DFT results

Q: What does PBEsol give for wolframite InTaO$_4$ in P2/c (fixed YTaO$_4$ cell) (remark: doubtful)?
A: The directionally averaged hole effective mass (harmonic mean) is 3.215 m_e.

Q: What does PBEsol give for AlB2-type ZrB2 in P6/mmm?
A: The electron-phonon resistivity at 300 K is 4.8 μΩ cm.
Measurements on ZrB2 (P6/mmm) find a resistivity of 9.2 μΩ cm (298 K).

Q: What does PET-OMat-S (machine-learned potential) give for AlBP2 in P3m1 (-1.5% uniaxial strain along [1-100])?
A: The total energy per atom referenced to zero strain is 1.762 meV per atom and the uniaxial stress (tension positive) is -2.380 GPa.

Task: estimate the PBEsol result for rocksalt LiCl (at a pressure of 6 GPa) (remark: without LO-TO splitting).
Answer: highest-frequency Γ mode without LO–TO splitting 308 cm⁻¹
When LiCl (Fm-3m) is measured, the highest zone-centre phonon is 201 cm⁻¹ (film, far-infrared transmission).

Task: estimate the PET-MAD-S 1.6 (machine-learned potential) result for Al$_3$N$_2$Sb in P3m1.
Answer: volume 15.5 Å³/atom

Q: What does PBEsol give for ordered AlAs$_{0.5}$Sb$_{0.5}$ in P-4m2 (+1.2% axial strain in the [001] direction)?
A: The lowest zone-center optical phonon frequency (negative if imaginary) is 74.09 cm⁻¹, the average κ$_L$ at 300 K is 35.80 W/m·K, the basal-plane (⊥ c) lattice thermal conductivity at T = 300 K is 37.61 W/m·K, the phonon thermal conductivity along the c-axis at 300 K is 32.17 W/m·K and the lattice thermal conductivity (κ$_{xx}$ + κ$_{yy}$ + κ$_{zz}$)/3 at 300 K with one isotope per element is 36.40 W/m·K.

Q: What does PBEsol give for GaBAs2 in R3m (-0.75% biaxial strain in the (0001) plane)?
A: The volume is 17.8 Å³/atom.

Q: What does r2SCAN+rVV10 give for ScInN2 in R3m?
A: The conduction-band effective mass is 0.21 m_e.

Q: What does PBEsol give for NiAs-type NiSb (+1.5% axial strain in the [0001] direction)?
A: The lowest zone-center optical phonon frequency (negative if imaginary) is 136.3 cm⁻¹, the ab-plane electron-phonon resistivity at 300 K is 7.882 μΩ cm, the c-axis electron-phonon resistivity at 300 K is 9.980 μΩ cm, the total EPC strength λ is 0.274 and the electron mean free path at 300 K is 12.21 nm.

Q: What does PET-OMAD-S (machine-learned potential) give for LiAu$_3$ in Pm-3m?
A: The bulk modulus K is 120 GPa.

Q: What does PBE give for NbWMo$_2$ in Fm-3m?
A: The volume is 16.4 Å³/atom.

Task: estimate the HSE06@PBE result for rutile GeO$_2$ in P4$_2$/mnm ((001) in-plane biaxial strain of -1.5%).
Answer: computed direct band gap 3.582 eV
As measured, unstrained GeO2 (rutile, P42/mnm) has a band gap of 4.68 eV (10 K, optical absorption).